Computed values

VFe3 (space group I4/mmm) by r²SCAN (remark: doubtful) -> total magnetic moment per atom 1.5 Bohr magnetons per atom
ordered Hf$_{0.5}$Ti$_{0.5}$Zr$_2$Si$_2$ (space group P4/m), (001) biaxial strain, ε = +1% by rev-vdW-DF2 -> density of states within about 0.2 eV of the Fermi energy 0.897 states/eV per atom
pyrochlore bismuth iridate by GGA-PBEsol -> density of states within about 0.4 eV of the Fermi energy 0.341 states/eV per atom
PtCu (space group C2), (100) biaxial strain, ε = -2.4% by PET-OMat-S (machine-learned potential) -> strain-induced change in total energy 17.83 meV/atom, average in-plane stress (σ$_{xx}$ + σ$_{yy}$)/2 (tensile > 0) -9.142 GPa
Ti$_2$Pd$_2$GaSb (space group Ama2) by GGA-PBEsol -> atomic volume 18 A^3/atom
CuAl$_3$P$_2$Te$_2$ (space group P$\bar{4}$m2) by GGA-PBEsol -> softest optical mode frequency at q = 0 (negative if unstable) 52.67 1/cm
manganese dioxide (space group Pnnm), (001) biaxial strain, ε = +0.5% by LDA -> density of states within about 0.2 eV of the Fermi energy 0.257 states/eV per atom, maximum local spin moment 2.574 Bohr magnetons [observed: unstrained MnO2 (P42/mnm): ordered moment 2.34 μB (for Mn)]
La$_3$B$_2$C$_2$O$_2$ (space group C2/m) by r²SCAN -> avg. 1NN shell distance (O site) 1.499 Å
FrK$_2$NbO$_4$ (space group I$\bar{4}$2m) by r²SCAN -> hole effective mass m$_h$* harmonically averaged over directions 2.889 m0
LiAu$_4$Sn (space group F$\bar{4}$3m) by GGA-PBEsol -> density of states within about 0.2 eV of the Fermi energy 0.571 states/eV per atom
Hf$_2$VGe$_2$ (space group P4/mbm) by PET-OMat-S (machine-learned potential) (remark: without LO-TO splitting) -> highest phonon wavenumber at q = 0 (without LO–TO splitting) 273 1/cm
Mn2CoGe (space group F-43m), at 12 GPa by r²SCAN (remark: doubtful) -> atomic volume 11 A^3/atom